DFT results

Crystal; Space group; Method; K_0 [GPa]; expt.
NbO2; Pnma; DFT (r2SCAN); 58; NbO2 (distorted rutile (alpha), I41/a): bulk modulus = 236 GPa (single crystal, ultrasonic measurements)
Cs2Cd2Te3; C2/c; DFT (r2SCAN); 20; -
CuIn; P6_3/mmc; r²SCAN+rVV10; 88; -
LiZnInAsP; P3m1; DFT (r2SCAN); 65; -
BaSrV2O6; P6_3/mmc; DFT (r2SCAN); 139; -
BaRhGeH; P4/nmm; DFT (r2SCAN); 57; -
Ti4VC5; I4/m; DFT-PBEsol; 281; -
KPt2Zn2; I4/mmm; DFT (r2SCAN); 86; -
Nb2ON2F; P-1; DFT (r2SCAN); 225; -
Ca3HfSn2N6; P-3m1; r²SCAN+rVV10; 170; -
Cu3SnO4; C2/m; r²SCAN+U; 106; -
BeAlCrSe4; Imma; DFT-PBEsol; 80; -
RbInI2; Pnma; r²SCAN+rVV10; 12; -
cubic K2Sn2O3; -; DFT (r2SCAN); 27; -
CaIrO3; Pnma; DFT (r2SCAN); 194; bulk modulus = 198 GPa (single crystal, single-crystal compression to 8 GPa)
NiAs-type BaO; P6_3/mmc; DFT (r2SCAN); 75; BaO (Fm-3m): bulk modulus = 74.06 GPa (298 K, isothermal)